* Bi6SbO12 (space group R-3): r2SCAN meta-GGA average volume per atom 15 Å^3/atom
* Bi3SbO7 (space group P-1): r2SCAN meta-GGA average volume per atom 15 Å^3/atom; vs lab value: volume = 14.88 Å³/atom (diffraction)
* Tm3Al4 (space group Immm): r2SCAN meta-GGA average volume per atom 22 Å^3/atom
* ZnAl2GeN4 (space group I-42m): r2SCAN+rVV10 average volume per atom 11 Å^3/atom